Calculated properties

DFT (r2SCAN) predicts that CsAgMgTe$_{2}$ (I-4m2, #119) (-1.5% uniaxial strain parallel to [100]) (remark: without LO-TO splitting) has a top zone-centre optical mode of 250 cm⁻¹.
DFT (PBEsol) predicts that Tl$_{2}$ZrF$_{6}$ (P-3m1, #164) (at a pressure of 5 GPa) (remark: without LO-TO splitting) has a top zone-centre optical mode of 584 cm⁻¹.
hybrid DFT (HSE06) predicts that TaWMo$_{2}$ (Cmmm, #65) (remark: without LO-TO splitting) has a top zone-centre optical mode of 243 cm⁻¹.
hybrid DFT (HSE06) predicts that Al$_{3}$Ge (Fm-3m, #225) (remark: without LO-TO splitting) has a top zone-centre optical mode of 232 cm⁻¹.
DFT (PBEsol) gives AgIn$_{2}$PSe$_{2}$ (I-4m2, #119) (biaxial ε$_{∥}$ = +0.5%, (001) plane) (remark: without LO-TO splitting) a top zone-centre optical mode of 306 cm⁻¹.
DFT (r2SCAN) gives 8H-SiC (P6$_{3}$mc, #186) (remark: without LO-TO splitting) a top zone-centre optical mode of 965 cm⁻¹. Measurements on SiC (3-layer polytype, F-43m) find a highest zone-centre phonon of 795 cm⁻¹ (Raman).
PET-OMat-S (machine-learned potential) predicts that rhombohedral Bi (+3% axial strain along [1-100] at fixed cross-section) (remark: without LO-TO splitting) has a top zone-centre optical mode of 90 cm⁻¹. When unstrained Bi (rhombohedral, R-3m) is measured, the highest zone-centre phonon is 100 cm⁻¹ (inelastic neutron scattering).
PET-OMat-S (machine-learned potential) predicts that InGa$_{3}$Sb$_{2}$As$_{2}$ (P3m1, #156) (remark: without LO-TO splitting) has a top zone-centre optical mode of 236 cm⁻¹.
SevenNet-l3i5 (machine-learned potential) gives MgPb$_{4}$Se$_{5}$ (C2/m, #12) (remark: without LO-TO splitting) a top zone-centre optical mode of 180 cm⁻¹.
DFT-LDA predicts that ScAgCuZn (F-43m, #216) (remark: without LO-TO splitting) has a top zone-centre optical mode of 250 cm⁻¹.
DFT (PBEsol) predicts that Be$_{4}$Se$_{3}$S (Amm2, #38) (remark: without LO-TO splitting) has a top zone-centre optical mode of 580 cm⁻¹.
rev-vdW-DF2 gives Hf$_{2}$SSe$_{2}$Te (P3m1, #156) (remark: without LO-TO splitting) a top zone-centre optical mode of 293 cm⁻¹.
DFT (r2SCAN) gives Gd$_{2}$In (P6$_{3}$/mmc, #194) (remark: without LO-TO splitting) a top zone-centre optical mode of 137 cm⁻¹.
rVV10 gives LaH$_{2}$Br (R-3m, #166) (at a pressure of 4.5 GPa) (remark: without LO-TO splitting) a top zone-centre optical mode of 1164 cm⁻¹.
DFT (r2SCAN) predicts that CuSnBiTe (R3m, #160) (remark: without LO-TO splitting) has a top zone-centre optical mode of 185 cm⁻¹.
MACE-MPA-0 (machine-learned potential) gives CuPdIn (C2/m, #12) (remark: without LO-TO splitting) a top zone-centre optical mode of 177 cm⁻¹.